DFT results

crystal, symmetry, case, functional, atomic volume [Å³/atom], observed
CoNi2Al3, P21/m, -, PBEsol, 11.6, -
MnP-type PdGe, "Pnma, No. 62", -, PET-OMat-S (machine-learned potential), 16.6, volume 15.75 Å³/atom (diffraction)
orthorhombic Mo2W, "Fmmm, No. 69", uniaxial [001] strain of -2%, PBEsol, 15.4, -
tetragonal Ga2InAsSb2, "I-4m2, No. 119", -, r²SCAN, 28.7, -
LaIrSi3, I4mm, -, PBEsol, 17.8, volume 18.04 Å³/atom (diffraction)
cuprite (Cu2O), -, uniaxial [110] strain of +1%, PBEsol, 12.8, unstrained Cu2O (Pn-3m): volume 12.97 Å³/atom (diffraction)
rhombohedral CuPtOSe, "R3m, No. 160", -, PBEsol, 14.0, -
tetragonal TaGeSi, "I4mm, No. 107", uniaxial [110] strain of +1%, r²SCAN, 15.4, -
orthorhombic In4B4As3Sb5, "Pmm2, No. 25", uniaxial [100] strain of +0.75%, PBEsol, 23.4, -
NbSiC2, P3m1, -, PBE, 12.3, -
monoclinic MoNbSe4, "Cm, No. 8", uniaxial [100] strain of -0.75%, r²SCAN+D3(BJ), 20.8, -
tetragonal Sn2GeSiO8, "I-4, No. 82", -, rigid-ion Morse (force field), 10.5, -
tetragonal PbTl4Te3, "I4/mcm, No. 140", "biaxial ε_∥ = +2.25%, (001) plane", PET-MAD-S 1.6 (machine-learned potential), 34.3, unstrained PbTl4Te3 (I4/mcm): volume 31.96 Å³/atom (diffraction)
monoclinic NbTa3O10, "Pm, No. 6", uniaxial [001] strain of +1%, PET-OMat-S (machine-learned potential), 14.3, -
trigonal NbTaTe4, "P-3m1, No. 164", -, PBE+D3(BJ), 25.4, -
Hf2Ta3C5, R-3m, -1% uniaxial strain along [1-100], PET-OMat-S (machine-learned potential), 11.6, -
rhombohedral TiSiC2, "R3m, No. 160", -, PET-OMat-S (machine-learned potential), 11.9, -
monoclinic AlGaIn2As4, "Pm, No. 6", "biaxial ε_∥ = +1.5%, (100) plane", PBE, 27.1, -
trigonal Ga3P2As, "P3m1, No. 156", -, rSCAN, 21.3, -
KLaTe2, R-3m, +2% uniaxial strain along [1-100], MACE-MPA-0 (machine-learned potential), 40.4, unstrained KLaTe2 (R-3m): volume 38.36 Å³/atom (diffraction)
alpha-Al, -, -, PBE, 16.5, volume 16.41 Å³/atom (diffraction)
Ruddlesden-Popper HfSr2O4, -, "biaxial ε_∥ = +0.8%, (100) plane", MACE-MPA-0 (machine-learned potential), 15.7, -
tetragonal ZrSrO3, "P4mm, No. 99", -, PBE, 14.8, ZrSrO3 (Pnma): volume 13.79 Å³/atom (diffraction)
orthorhombic NiSBr, "Pmmn, No. 59", -, rev-vdW-DF2, 19.9, -
trigonal Al2PAs, "P3m1, No. 156", "biaxial ε_∥ = +3.6%, (0001) plane", PBE, 23.4, -
Ba2TiSnO6, Amm2, -, PET-OMat-S (machine-learned potential), 14.2, -
tetragonal MgAu2, "I4/mmm, No. 139", -, r²SCAN, 17.5, -
PdPt3GeSi3, Pm, -, SevenNet-l3i5 (machine-learned potential), 15.8, -
trigonal GeSSe, "P3m1, No. 156", -, LDA, 20.0, -
Mo3TlTe3, P63/m, -0.75% uniaxial strain along [11-20], PBEsol, 24.8, unstrained Mo3TlTe3 (P63/m): volume 25.20 Å³/atom (diffraction)
monoclinic Ga4P2AsSb, "Cm, No. 8", -, PET-MAD-S 1.6 (machine-learned potential), 22.9, -
tetragonal SnAl2BaO6, "P4/mmm, No. 123", -, PET-OMat-S (machine-learned potential), 11.1, -